| crystal | symmetry | case | method | remark | result | expt. |
|---|---|---|---|---|---|---|
| bcc K | - | - | SevenNet-l3i5 (machine-learned potential) | - | volume 83.0 Å³ per atom | volume = 72.23 Å³/atom (78 K, diffraction) |
| orthorhombic LiMgN | - | -4.5% biaxial strain in the (100) plane | PBEsol | - | volume 9.7 Å³ per atom | - |
| YAlN₂ | P3m1 | - | PBEsol | - | elastic constant C13 117.2 GPa; elastic constant C33 198.7 GPa; elastic constant C44 29.85 GPa; Poisson's ratio (Hill average) 0.368; longitudinal speed of sound in a polycrystal 6.739 km/s; transverse speed of sound in a polycrystal 3.082 km/s | - |
| HfZrGe₂Si₂ | C2 | on the lattice of HfTiGe2Si2 | PBEsol | - | density of states within about 0.2 eV of the Fermi level 0.302 states/eV per atom | - |
| RbSb₂ | Fd-3m | - | PET-OMAD-S (machine-learned potential) | - | bulk modulus 35 GPa | - |
| TiWRuCu | P4mm | - | PET-OMat-S (machine-learned potential) | - | elastic constant C44 93.79 GPa; Poisson's ratio (Hill average) 0.389 | - |
| In₂NSb | R3m | -1.5% uniaxial strain along [11-20] | PET-OMat-S (machine-learned potential) | - | volume 24.6 Å³ per atom | - |
| CsCrP₂Te₇ | C2 | -1% uniaxial strain along [100] | PBE | - | longest distance from Cr to its first shell of neighbours 2.752 Å; mean transverse strain 0.353 % | - |
| SnO | - | 2D sheet | PBE | - | ionization potential 5.48 eV | - |
| Hf₂Zr₃O₁₀ | I4/mmm | - | PBE | - | computed smallest direct gap 3.593 eV | - |
| GeSi | Fm-3m | - | r2SCAN | - | density 4.750 g/cm³; mean distance to the nearest neighbour 2.601 Å; lattice constant a 5.203 Å; mean distance from the Si site to its 6 nearest neighbours 2.601 Å | - |
| ZrWS₄ | P-6m2 | +2% biaxial strain in the (0001) plane | PBE+D3(BJ) | - | lattice constant a 3.395 Å; lattice constant c 11.98 Å; density 5.601 g/cm³; mean distance to the nearest neighbour 2.501 Å; shortest distance from S to its first shell of neighbours 2.465 Å; longest distance from S to its first shell of neighbours 2.536 Å | - |
| diamond cubic Si | Fd-3m | - | GFN1-xTB (tight binding) | - | volume 22.0 Å³ per atom | volume = 20.02 Å³/atom (diffraction) |
| Fe₉Pt₂Pd | P4/mmm | - | revTPSS | doubtful: it includes the strain energy of another functional's geometry | energy of formation 0.00 eV per atom | - |
| rock salt MgO | - | +2.4% biaxial strain in the (111) plane, other dimensions held | RPBE | - | energy relative to the unstrained cell 12.48 meV/atom; mean in-plane stress, positive in tension 7.929 GPa | - |
| LuScO₃ | R3m | -1.5% uniaxial strain along [0001] | PBEsol | - | lowest optical phonon at the zone centre (negative if imaginary) 123.8 cm⁻¹ | - |
| B2 CoAl | - | - | AM05 | - | volume 11.3 Å³ per atom | - |
| Ge2SeTe | - | sheet, +6% biaxial strain in its plane | LDA | - | ionization potential 5.02 eV | - |
| 3C-SiC | F-43m | +3% biaxial strain in the (110) plane, other dimensions held | PBEsol | - | energy relative to the unstrained cell 31.82 meV/atom; mean in-plane stress, positive in tension 15.51 GPa | - |
| V3PtZn8 | P4/mmm | - | MACE-MPA-0 (machine-learned potential) | not the ground state | shear modulus (Hill average) 58.99 GPa; Young's modulus (Hill average) 153.7 GPa; elastic constant C11 173.6 GPa; elastic constant C12 110.8 GPa; elastic constant C13 105.5 GPa; elastic constant C33 178.2 GPa | - |
| B₅N₃As₂ | Imm2 | - | PET-OMat-S (machine-learned potential) | without LO-TO splitting | top optical phonon 991 cm⁻¹ | - |
| WMoO₆ | P4mm | -2% biaxial strain in the (001) plane | HSE06@PBE | - | computed smallest direct gap 1.803 eV | - |
| Hf₂ZrTiS₈ | P-42m | at 2.5 GPa | mBJ | - | computed smallest direct gap 1.207 eV | - |
| Fe₁₅Co | Pm-3m | - | PBEsol | - | volume 11.0 Å³ per atom | - |